Task: estimate the HSE06+D3(BJ) result for CBr2OS in P2_1/c, monoclinic (remark: without LO-TO splitting).
Answer: top zone-centre optical mode 1867 1/cm

Q: What does LDA give for C11H17NO3 in P1, triclinic?
A: The calculated E_g^dir is 4.141 eV.

Task: estimate the SevenNet-l3i5 (machine-learned potential) result for Na4Au2I5Cl in C2/m, monoclinic.
Answer: wavenumber of the lowest-lying optical phonon at the Brillouin zone centre (negative if imaginary) -53.22 1/cm

Q: What does r2SCAN give for MgZrRuRh in P-43m?
A: The heat of formation is -0.60 eV atom⁻¹.

Q: What does HSE06 give for TiRuPtZn in F-43m?
A: The DOS within ~0.4 eV of E_F is 0.103 states/eV per atom.

Task: estimate the PBEsol result for Ta7Ge in Pm-3, cubic.
Answer: wavenumber of the lowest-lying optical phonon at the Brillouin zone centre (negative if imaginary) 90.00 1/cm

Task: estimate the BEEF-vdW result for CsInSe3 in Cc, monoclinic (remark: doubtful: it includes the strain energy of another functional's geometry).
Answer: heat of formation -0.75 eV atom⁻¹

Task: estimate the PBEsol result for GeMg4O5 in I4/mmm.
Answer: V/N 10.3 Å^3/atom

Task: estimate the PBEsol result for HfNi4Au in F-43m.
Answer: heat of formation -0.47 eV atom⁻¹

Q: What does PET-OMat-S (machine-learned potential) give for Cd3Zn2Se3Te2 in Cm, monoclinic (uniaxial strain ∥ [100]: -2.25%)?
A: The total energy per atom referenced to zero strain is 2.706 meV atom⁻¹ and the uniaxial stress (tension positive) is -1.270 GPa.

Task: estimate the HSE06 result for Ca4Sb2S in I-42d, tetragonal.
Answer: calculated E_g^dir 1.734 eV

In experiments on GaAl2N3 (alloy, P63mc), the band gap is 4.87 eV (film, optical transmittance and reflectance).
Task: estimate the optB88-vdW result for GaAl2N3 in Imm2, orthorhombic.
Answer: calculated E_g^dir 3.520 eV

Task: estimate the r2SCAN result for Ag2Bi2ZrO4Se2 in I4/mmm, tetragonal ((001) biaxial strain, ε = +0.75%).
Answer: calculated energy gap 0.89 eV

Q: What does vdW-DF3-opt2 give for Ti5Ir6Al in Immm, orthorhombic?
A: The V/N is 14.6 Å^3/atom.

Task: estimate the SevenNet-0 (machine-learned potential) result for FeMn2Si2 in Immm, orthorhombic (remark: doubtful: it relaxed to a cell whose proportions differ from the given one's by over 8%; without LO-TO splitting).
Answer: top zone-centre optical mode 502 1/cm

Task: estimate the PET-OMat-S (machine-learned potential) result for TiW2NiSi4 in Pm (remark: doubtful: it relaxed to a cell whose proportions differ from the given one's by over 8%).
Answer: B_0 186 GPa

Task: estimate the HSE12 result for HfAuAg4 in F-43m.
Answer: DOS within ~0.2 eV of E_F 0.376 states/eV per atom

Task: estimate the MACE-MPA-0 (machine-learned potential) result for NaZnCdInS4 in P1, triclinic (ordering with P1 symmetry, 60% of pairs unlike) (remark: doubtful: this method may have relaxed the cell to another structure than the given one).
Answer: V/N 25.8 Å^3/atom

Task: estimate the HSE06 result for Hf5Ti3Cr6 in Pm, monoclinic.
Answer: calculated energy gap 0.00 eV

Task: estimate the PBEsol+DMFT result for ε-Ti2N in P42/mnm (-1.2% biaxial strain in the (100) plane).
Answer: largest persistent d-electron local moment in the paramagnet 0.075 Bohr magnetons, largest instantaneous d-electron local moment 1.561 Bohr magnetons and m*/m_band 1.179

Q: What does mBEEF give for Y2S3 in Fddd, orthorhombic (fixed Sc2S3 cell)?
A: The median optical excitation energy is 6.398 eV.

Q: What does PBEsol give for Co2Pd2Cu3 in Imm2, orthorhombic (fixed Co2Pd2Ni3 cell)?
A: The DOS within ~0.2 eV of E_F is 1.001 states/eV per atom, the spin polarisation near the Fermi level is -70.18 % and the largest single-site spin moment (m_max) is 1.780 Bohr magnetons.

Task: estimate the BEEF-vdW result for FeNiP in P-62m, hexagonal.
Answer: DOS within ~0.2 eV of E_F 0.672 states/eV per atom, spin polarisation near the Fermi level -63.20 % and largest single-site spin moment (m_max) 1.474 Bohr magnetons

Q: What does r2SCAN give for La2ScTe in Cmme, orthorhombic (fixed La2BiTe cell)?
A: The mean NN distance is 3.163 angstrom and the average Sc-site bond length (6 nearest neighbors) is 3.352 angstrom.

Q: What does r2SCAN give for Nb3Mo2VC2N4 in Cm?
A: The mass per unit volume is 7.995 g/cm³, the mean NN distance is 2.155 angstrom, the length of lattice vector a is 12.45 angstrom, the cell parameter along the b axis is 2.908 angstrom, the lattice constant c is 7.590 angstrom and the conventional unit-cell parameter β is 114.6 °.

Q: What does LDA give for TiMnS8 in P422?
A: The wavenumber of the lowest-lying optical phonon at the Brillouin zone centre (negative if imaginary) is -143.6 1/cm.

Task: estimate the LDA result for MgIrLi2 in P4/mmm, tetragonal (remark: without LO-TO splitting).
Answer: top zone-centre optical mode 477 1/cm

Task: estimate the AK13 result for BaPb2Te2Se in Immm, orthorhombic (remark: doubtful).
Answer: hole conductivity effective mass (directional harmonic mean) 0.299 m₀

Task: estimate the vdW-DF2 result for NaAlSiSe4 in I-4, tetragonal (fixed NaAlSiS4 cell) (remark: doubtful).
Answer: hole conductivity effective mass (directional harmonic mean) 1.412 m₀

Task: estimate the SevenNet-0 (machine-learned potential) result for Hf5Ni3 in P4/mmm.
Answer: Voigt–Reuss–Hill shear modulus 21.36 GPa, VRH Young's modulus 60.72 GPa, elastic constant C11 162.0 GPa, elastic constant C12 118.0 GPa, elastic constant C13 109.2 GPa and elastic constant C33 166.9 GPa

Q: What does vdW-DF2 give for AlBNP in C2/m (at 15 GPa)?
A: The V/N is 12.2 Å^3/atom.

Measurements on C3H5N3O8 (Cmc21) at ambient pressure find a volume of 10.48 Å³/atom (293 K, diffraction).
Q: What does r²SCAN+D3(BJ) give for C3H5N3O8 in Cmc2_1, orthorhombic (8 GPa)?
A: The V/N is 7.9 Å^3/atom.